Calculated properties

* AgCu<sub>3</sub>Mg<sub>2</sub> in R-3m, No. 166: DFT-LDA average volume per atom 14.5 Å^3/atom
* antiperovskite GaCr<sub>3</sub>N: PET-OMat-S (machine-learned potential) average volume per atom 11.2 Å^3/atom
* InLiSeTe in I2<sub>1</sub>2<sub>1</sub>2<sub>1</sub>, No. 24: MACE-MPA-0 (machine-learned potential) average volume per atom 30.1 Å^3/atom
* ordered PtSn<sub>0.5</sub>Si<sub>0.5</sub> in Pmn2<sub>1</sub>, No. 31, ε<sub>biax</sub> = +2% in the (001) plane: PET-OMAD-S (machine-learned potential) average volume per atom 17.2 Å^3/atom
* LaTaN2O in Fmmm, +2% uniaxial strain along [010]: DFT (r2SCAN) average volume per atom 13.3 Å^3/atom
* antifluorite SnMg<sub>2</sub>, pressure: 2 GPa: WC average volume per atom 24.8 Å^3/atom; vs lab value: SnMg2 (Fm-3m) at ambient pressure: volume 25.80 Å³/atom (diffraction)
* Cu<sub>6</sub>Ni<sub>7</sub>Ge<sub>2</sub> in Fd-3m, No. 227: DFT (PBE) average volume per atom 12.1 Å^3/atom
* ordered Au<sub>3</sub>Sn<sub>0.5</sub>Ge<sub>0.5</sub> in Pmm2, No. 25, ε<sub>biax</sub> = -1.6% in the (001) plane: DFT (PBEsol) average volume per atom 17.7 Å^3/atom
* ordered Sc<sub>0.5</sub>Al<sub>0.5</sub>N in P4/mmm, No. 123: DFT (PBEsol) average volume per atom 9.9 Å^3/atom
* ordered SnS<sub>0.5</sub>Se<sub>0.5</sub> in R-3m, No. 166: DFT-LDA average volume per atom 24.4 Å^3/atom
* WMoSe4 in Pmma: MACE-MPA-0+D3(BJ) (machine-learned potential) average volume per atom 20.6 Å^3/atom
* Ge<sub>2</sub>SiN<sub>4</sub> in Imma, No. 74: MACE-MPA-0 (machine-learned potential) average volume per atom 9.5 Å^3/atom
* SnS<sub>2</sub> in Fd-3m, No. 227: CHGNet 0.3.0 (machine-learned potential) average volume per atom 24.9 Å^3/atom
* ordered Sn<sub>0.25</sub>Ge<sub>0.75</sub> in I-42d, No. 122: GFN1-xTB (tight binding) average volume per atom 26.0 Å^3/atom
* NbBiBa<sub>2</sub>O<sub>6</sub> in Amm2, No. 38: DFT (PBEsol) average volume per atom 16.6 Å^3/atom
* AgNaSe in Pmmm, No. 47, pressure: 15 GPa: WC average volume per atom 21.5 Å^3/atom
* Co<sub>7</sub>Mo<sub>3</sub>Ti<sub>3</sub> in R3m, No. 160: EAM (force field) average volume per atom 13.7 Å^3/atom
* Tl<sub>3</sub>Ca in Pm-3m, No. 221: CHGNet 0.3.0 (machine-learned potential) average volume per atom 29.1 Å^3/atom; vs lab value: volume 27.54 Å³/atom (diffraction)
* PdCoSe2 in R-3m: PET-OMat-S (machine-learned potential) average volume per atom 18.6 Å^3/atom
* AlScO<sub>3</sub> in R3c, No. 161: SevenNet-0 (machine-learned potential) average volume per atom 10.1 Å^3/atom; vs lab value: AlScO3 (Pnma): volume 9.30 Å³/atom (diffraction)
* AuLi2AsS4 in P-42m: PET-OMat-S (machine-learned potential) average volume per atom 21.3 Å^3/atom
* SrCu2Sb2 in P4/nmm: rev-vdW-DF2 average volume per atom 23.3 Å^3/atom
* WMo2C3 in P-6m2, -1% uniaxial strain along [1-100]: DFT (r2SCAN) average volume per atom 10.3 Å^3/atom
* PbSc2TiO6 in R32, at 9 GPa: DFT (r2SCAN) average volume per atom 12.0 Å^3/atom